Within DFT (PBEsol), cubic double perovskite Sr₂GaTaO₆ (+3% biaxial strain in the (110) plane) is found to have a low-frequency dielectric constant of 60.7. Experiment gives unstrained Sr2GaTaO6 (phase not stated) a static permittivity of 27 (ceramic, microwave frequency).
Within DFT-LDA, Mg2 O3 Zn1 (space group #164) (+1.2% biaxial strain in the (0001) plane) is found to have a low-frequency dielectric constant of 13.8.
Within r2SCAN+D3(BJ)-ATM, Al3 As1 P2 (space group #156) (-3.6% uniaxial strain along [0001]) is found to have a low-frequency dielectric constant of 9.6.
Within DFT (PBEsol), H2 K1 O3 P1 Se1 (space group #8) is found to have a low-frequency dielectric constant of 6.9.
Al2PAs (space group F-43m) was studied in r2SCAN meta-GGA, where its low-frequency dielectric constant equals 9.8.
Within DFT-LDA, Ge1 Li2 S4 Sr1 (space group #121) (+1.6% biaxial strain in the (001) plane) is found to have a low-frequency dielectric constant of 9.8.
Within DFT (PBE), Mg3ZnO4 (space group Pm-3m) (+1.6% biaxial strain in the (001) plane) is found to have a low-frequency dielectric constant of 15.7.
Within DFT (PBE), Ag1 I1 (space group #216) is found to have a low-frequency dielectric constant of 7.5. In experiments on Ag1 I1 (F-43m), the static permittivity is 10 (sphalerite).
wurtzite CuI was studied in DFT (PBE) (remark: doubtful), where its low-frequency dielectric constant equals 7.7. When CuI (F-43m) is measured, the static permittivity is 6.5.
Within DFT (PBE), ferruccite (NaBF₄) (space group #63) (+2% biaxial strain in the (001) plane) is found to have a low-frequency dielectric constant of 5.6.
Within DFT (PBE), As1 Be1 Li1 (space group #129) (+1.5% biaxial strain in the (110) plane) is found to have a low-frequency dielectric constant of 16.8.
Cs3NbO8 (space group I-42m) (on the lattice of Rb3NbO8) was studied in r2SCAN meta-GGA, where its low-frequency dielectric constant equals 6.4.
Within DFT (PBE), ordered Sc₀.₅Ga₀.₅N (space group #156) is found to have a low-frequency dielectric constant of 13.3.
Within r2SCAN meta-GGA, La2Si2O7 (space group P21/m) (+1.5% biaxial strain in the (001) plane, other dimensions held) is found to have a low-frequency dielectric constant of 11.6.
As1 F1 N1 Na1 (space group #160) was studied in PBE+D3(BJ), where its low-frequency dielectric constant equals 12.9.
AlBNP (space group P3m1) (-3% biaxial strain in the (0001) plane) was studied in DFT (PBEsol) (remark: doubtful), where its low-frequency dielectric constant equals 10.1.
wurtzite AlSb (space group #186) was studied in r2SCAN meta-GGA, where its low-frequency dielectric constant equals 11.3. Experiment gives AlSb (F-43m) a static permittivity of 12.04.
RbF (space group Fm-3m) (+1% uniaxial strain along [110]) was studied in DFT-LDA, where its low-frequency dielectric constant equals 6.1. When unstrained RbF (Fm-3m) is measured, the static permittivity is 6.5 (table mostly at 300 K).
Al1 Ga1 N3 Sc1 (space group #44) was studied in DFT (PBE), where its low-frequency dielectric constant equals 79.1.
Be2Cd2Se3Te (space group Pmm2) was studied in DFT (PBE) (remark: doubtful), where its low-frequency dielectric constant equals 11.0.
ordered Mg₀.₂₅Zn₀.₇₅Se (space group #156) was studied in r2SCAN+D3(BJ)-ATM, where its low-frequency dielectric constant equals 8.6.
Within DFT (PBEsol), TiO2-II (space group Pbcn) is found to have a low-frequency dielectric constant of 65.9. As measured, TiO2 (phase not stated) has a static permittivity of 100 (typical value).
ordered Mg₀.₅Cd₀.₅Se (space group #122) was studied in DFT (PBEsol), where its low-frequency dielectric constant equals 8.7.
Cl1 I2 K3 (space group #164) (-2.4% biaxial strain in the (11-20) plane) was studied in r2SCAN meta-GGA, where its low-frequency dielectric constant equals 4.9.